Simulation summary

Compound, Symmetry, System, Method, Result, measured
PtSeTe, P3m1, -, DFT-LDA, formation energy per atom -0.31 eV/atom, -
MoN, P6₃/mmc, (0001)-plane biaxial strain: -0.8%, GGA-PBEsol, cell volume per atom 9.7 Å3/atom, unstrained MoN (P63mc): volume 10.01 Å³/atom (diffraction)
cubic perovskite TlGeI₃, -, -, DFT-LDA, formation energy per atom -0.71 eV/atom, -
10H-SiC, P3m1, uniaxial [11̄00] strain of +1%, GFN1-xTB (tight binding), cell volume per atom 11.4 Å3/atom, unstrained SiC (P3m1): volume 10.34 Å³/atom (diffraction)